Rb2Co(SeO4)2·6H2O (P21/c): theory against experiment

Volume. Measurements give 11.69 Å³/atom (293 K, diffraction). Calculations give 11.64 Å³/atom with r²SCAN+U.